Simulation summary

PET-OMAD-S (machine-learned potential) run on GaP, (110) plane strained biaxially by +2%, remaining dimensions unchanged finished: energy relative to the unstrained cell = 9.253 meV/atom, mean in-plane stress, positive in tension = 3.532 GPa
LDA run on PdPtTeSe₃ [Pc, no. 7], biaxially strained by +2% in the (001) plane finished: theoretical band gap = 0.0 eV
PBEsol run on NiPdFe₂ [P3m1, no. 156] finished: magnetic moment = 1.6 μB/atom
PBEsol run on MnS [R-3m] finished: volume = 16 Å³/atom [expt.: MnS (F-43m): volume = 21.95 Å³/atom (diffraction)]
PBE run on Mn₂Ba₃O₈ [R3̄m, no. 166] finished: magnetic moment = 0.3 μB/atom
HSE06 run on Sr6CN2Se [P4/mmm] finished: theoretical band gap = 0.5 eV
WC run on CoFeB₂ [I4̄m2, no. 119] finished: theoretical band gap = 0.0 eV
LDA run on NaNCO [R3m, no. 160], +2.4% uniaxial deformation along [0001] finished: energy relative to the unstrained cell = 2.114 meV/atom, uniaxial stress, positive in tension = 2.220 GPa
LAK run on TaSrP₂I [Ima2, no. 46] finished: theoretical band gap = 0.0 eV
PBE run on WTa₃Hf₂C₆ [C2, no. 5], +1% uniaxial deformation along [100] finished: volume = 12 Å³/atom
revPBE run on TaO₂H [P4/mmm, no. 123] (remark: doubtful) finished: hole mass (harmonic mean over directions) = 1.866 m_e
r2SCAN run on Te-I finished: shear modulus (Hill average) = 11.45 GPa, Young's modulus (Hill average) = 27.86 GPa, elastic constant C11 = 20.86 GPa, elastic constant C12 = 5.40 GPa, elastic constant C13 = 16.67 GPa [expt.: shear modulus = 16.7 GPa (polycrystal, 298 K), Young's modulus = 41 GPa, C11 = 32.7 GPa (trigonal, single crystal, constant electric field), C12 = 8.45 GPa (single crystal), C13 = 24.9 GPa (trigonal, single crystal, 298 K)]
HSE06 run on ordered Ga₀.₆Al₀.₄N [R3m, no. 160], biaxially strained by -0.75% in the (0001) plane finished: theoretical band gap = 3.7 eV [expt.: Ga0.6Al0.4N (alloy, wurtzite, P63mc): band gap = 4.22 eV (film, 295 K, optical transmission)]
MACE-MPA-0 (machine-learned potential) run on SnTaSr₂O₆ [P4/mmm, no. 123], 4.5 GPa finished: volume = 13 Å³/atom
PET-OMat-S (machine-learned potential) run on HgCd₅Te₆ [P3m1, no. 156] finished: formation energy = -0.4 eV/atom
GFN1-xTB (tight binding) run on Ga₆InAs₇ [R3m, no. 160], 6 GPa finished: volume = 22 Å³/atom
PBE run on ordered Hf₀.₅Ti₀.₅S₂ [P2₁/m, no. 11] finished: volume = 19 Å³/atom
SevenNet-0 (machine-learned potential) run on VTaK₂O₆ [P4/mmm, no. 123], 10 GPa finished: volume = 12 Å³/atom
PBEsol run on L10 FePd [P4/mmm], at 10 GPa finished: density of states within about 0.2 eV of the Fermi level = 0.584 states/eV per atom, mean Fermi velocity = 4.969 10⁵ m/s, spin polarisation near the Fermi level = -55.82 %, largest spin moment on one atom = 2.878 μB [expt.: FePd (P4/mmm) at ambient pressure: ordered moment = 3.01 μB (for Fe, extrapolated from room temperature to 0 K, by neutron diffraction)]
PBE run on ordered KNaSi₀.₂₅Ge₀.₇₅As₂ [C2, no. 5] finished: hole mass (harmonic mean over directions) = 1.355 m_e
r2SCAN run on Al₂Y₅LaO₁₂ [Cm, no. 8], under +3.38% shear between [001] and [010] finished: theoretical smallest direct gap = 5.165 eV
r2SCAN run on WO2Se [P4/mmm] finished: theoretical band gap = 0.0 eV
PBEsol run on Hf2Ag [I4/mmm], at 1.5 GPa (remark: doubtful) finished: lattice constant c = 11.73 Å
PBEsol run on CdMnSeTe [R3m] (remark: not the ground state) finished: volume = 29 Å³/atom